1. ulexite (NaCaB₅O₆(OH)₆·5H₂O): revPBE+D3, Reuss's bound, as under hydrostatic pressure bulk modulus K 35 GPa
2. paraelectric SbSI in Pnma: revPBE (remark: it relaxed far from the starting structure; from a calculation that gave no moduli) C11 0.8 GPa, C12 -0.1 GPa, C13 0.2 GPa, C33 0.7 GPa, C44 0.0 GPa, C66 -0.1 GPa
3. LaRh in Cmcm: DFT-HSE06 heat of formation -0.87 eV/atom; vs experiment: formation enthalpy = -113 kJ/mol (298 K, high temperature calorimetry)
4. AuCl₃ in P2₁/c: RPBE (remark: it relaxed far from the starting structure) volume per atom 44.7 Å³/atom; vs experiment: volume = 26.81 Å³/atom (diffraction)
5. CdSb-type ZnAs: r2SCAN-L heat of formation -0.17 eV/atom
6. chalcocyanite (CuSO₄): DFT-HSE06 lattice constant a 8.388 Å, b lattice parameter 6.760 Å, unit-cell parameter c 4.919 Å; vs experiment: a = 8.396, b = 6.676, c = 4.827 Å (100 K, diffraction, on the paper's own axes)
7. CdSb in Pbca: DFT-PBE heat of formation -0.05 eV/atom; vs experiment: formation enthalpy = -14.4 kJ/mol (298 K)
8. B2 CsI: BEEF-vdW bulk modulus K 9 GPa; vs experiment: bulk modulus = 11.89 GPa (CsCl structure, ultrasonic)
9. Fe2BP3O12 in P63/m: RPBE volume per atom 12.5 Å³/atom; vs experiment: volume = 11.52 Å³/atom (293 K, diffraction)
10. Ta in Im3̄m: PBE+D3 bulk modulus K 207 GPa; vs experiment: bulk modulus = 200 GPa (300 K)
11. C15 LuFe₂: MACE-MPA-0 (a learned potential that was trained on PBE), at its own relaxed structure and not DFT's heat of formation -0.17 eV/atom
12. Sr₅Nb₄O₁₅ in P3̄c1, at the r2SCAN+rVV10 geometry: DFT-r2SCAN (remark: of the electrons alone, at long wavelengths) real part of the refractive index 2.12, Δn 0.139